Calculated properties

Crystal & Space group & Case & Method & Remark & Result & experimental value \\
\hline
Sr4N2IF & R-3m & - & r2SCAN meta-GGA & - & D_calc 4.78 g/cm3; ΔE vs. competing phases 17 meV atom⁻¹; E_coh per atom 4.03 eV per atom & - \\
KInO2 & R-3m & - & G₀W₀@r2SCAN (with r2SCAN's spin-orbit coupling added) & - & computed min. direct gap (G0W0, incl. SOC) 4.45 eV; computed energy of the minimum direct gap above Eg in G₀W₀ with SO coupling 0.13 eV & - \\
MgPtSn & P-62m & - & r2SCAN meta-GGA & - & mean atomic volume 19.1 Å^3/atom & - \\
GaTeBr & Pnnm & - & r2SCAN+rVV10 & - & formation energy from the elements -0.67 eV per atom & - \\
Cs2LiNbS4 & C2 & - & r2SCAN meta-GGA & - & magnetic moment per atom 0.00 μB/atom & - \\
NbSBr3 & P63/m & - & HSE06 hybrid DFT & - & computed minimum direct energy gap 1.93 eV & - \\
lanthanum indium oxide La3InO6 & Cmc21 & - & r2SCAN meta-GGA & without LO-TO splitting & highest phonon wavenumber at q = 0 (without LO–TO splitting) 583 cm⁻¹ & - \\
Lu4Se3S & R-3m & - & linear response in r2SCAN & - & electron-phonon interaction constant λ 0.64 & - \\
KCaIrH6 & F-43m & - & the Bethe-Salpeter equation (on r2SCAN's bands) & - & BSE-calculated electron–hole binding energy of the lowest-lying spin-singlet exciton 1.117 eV; energy of the first bright exciton relative to the lowest singlet exciton 373 meV; first bright exciton's total oscillator strength 0.45 per nm³; singlet–triplet exchange splitting of the lowest exciton 199.8 meV & - \\
iridium tin arsenide IrSnAs & P21/c & - & HSE06 hybrid DFT & - & magnetic moment per atom 0.00 μB/atom & - \\
rhodium telluride Rh3Te4 & C2/m & - & r2SCAN meta-GGA & - & spin polarization of the current (negative for minority spin) 0.0 % & - \\
PaIr2BeSi & I4mm & - & r2SCAN meta-GGA & - & D_calc 13.86 g/cm3; ΔE vs. competing phases 14 meV atom⁻¹; E_coh per atom 6.70 eV per atom; density of states at the Fermi energy 0.60 per eV per atom & - \\
indium tin tantalum sulfide In5Sn3Ta4S8 & P3m1 & - & r2SCAN+rVV10 & - & magnetic moment per atom 0.00 μB/atom & - \\
vacancy-ordered double perovskite Cs2SnBr6 & Fm-3m & - & r2SCAN+rVV10 & - & low-frequency dielectric constant 5.7 & - \\
ordered In0.5Al0.5S & C2/c & - & r2SCAN meta-GGA & - & formation energy from the elements -0.96 eV per atom & - \\
potassium thallium chloride K2TlCl3 & Cmmm & - & HSE06 hybrid DFT & - & computed E_gap 3.84 eV & - \\
thorium aluminum hydride Th2AlH4 & I4/m & - & r2SCAN meta-GGA & - & magnetic moment per atom 0.00 μB/atom & - \\
zinc selenide ZnSe & - & - & r2SCAN meta-GGA & - & bulk modulus B0 65 GPa & bulk modulus 64.57 GPa \\
Ca3BN4 & Pmmm & - & GGA-PBEsol & - & D_calc 2.71 g/cm3; density of states at the Fermi energy 0.31 per eV per atom & - \\
trigonal Ge2Sb2Te5 & - & - & r2SCAN+D4 & - & optical reflectivity at a wavelength of 633 nm 67 %; solar absorptance of a flat surface 35 %; visible light transmittance of a 10 nm thick film 9 % & - \\
calcium yttrium telluride CaY2Te7 & Cmmm & - & r2SCAN+rVV10 & - & D_calc 5.94 g/cm3; ΔE vs. competing phases 73 meV atom⁻¹; E_coh per atom 4.02 eV per atom; density of states at the Fermi energy 0.27 per eV per atom & - \\
SiBr2 & Pnma & - & optB86b-vdW & - & mean atomic volume 32.3 Å^3/atom & SiBr2 (C2/c): volume 34.42 Å³/atom (250 K, diffraction) \\
Sr14C38P7 & P-3 & wavelength: 633, thickness: 10 & r2SCAN+rVV10 & - & difference in reflectivity between polarization directions at a wavelength of 633 nm 9 points & - \\
BeICl & I212121 & temperature: 300, bands: hse06, carriers: holes, doping: 19 & r2SCAN's bands fitted to HSE06's (with spin-orbit coupling) & - & band-gap energy of the bands employed, from HSE06 with spin-orbit coupling (SOC) 5.18 eV & - \\
tungsten oxide WO3 & P6mm & - & r2SCAN meta-GGA & - & D_calc 6.34 g/cm3; ΔE vs. competing phases 17 meV atom⁻¹; E_coh per atom 6.40 eV per atom & WO3 (P21/c): density 7.27 g/cm³ (X-ray density), cohesive energy 2439.8 kJ/mol (atomisation enthalpy at 298 K) \\
lithium iodide LiI3 & C2 & - & r2SCAN+D4 & - & D_calc 4.18 g/cm3 & - \\
Ti-Co-Be compound TiCo2Be & Fm-3m & - & r2SCAN meta-GGA & - & formation energy from the elements -0.35 eV per atom & - \\
bismuth scandium oxide BiScO3 & R3m & - & HSE06 hybrid DFT & - & computed minimum direct energy gap 4.65 eV & - \\
AgSbS2 & Fdd2 & - & r2SCAN+rVV10 & - & effective hole mass mh* along the direction of largest mass 0.29 m₀; vertical energy spacing from the valence band edge to the next band below 0.42 eV; closest approach in energy of the next band to the lowest conduction band in the vicinity of the CBM 0.00 eV; smallest separation ΔE_min to the next band for near-edge hole states 0.14 eV; heavier-carrier mean m* 0.38 m₀ & - \\
thorium aluminum boride Th2Al2B9 & I4/mmm & - & r2SCAN meta-GGA & - & spectral width of the hyperbolic region 0.00 eV; chroma C* 7; L* 72; a* (CIE 1976 L*a*b*) 3; CIELAB b* 6; lowest plasma energy Ep over electric-field directions 3.29 eV & - \\
NbAgBr3Cl3 & C2 & - & r2SCAN+rVV10 & - & magnetic moment per atom 0.00 μB/atom & - \\
tantalum iridium germanide TaIrGe & I4mm & - & GGA-PBE & - & formation energy from the elements -0.30 eV per atom & - \\